{"formula": "ZnTe (zinc telluride)", "sg": "#136", "case": "(100) surface plane, 18.5 Å film", "xc": "r2SCAN+SOC", "electron affinity [eV]": 3.5, "experiment": "ZnTe (F-43m): electron affinity 3.53 eV"}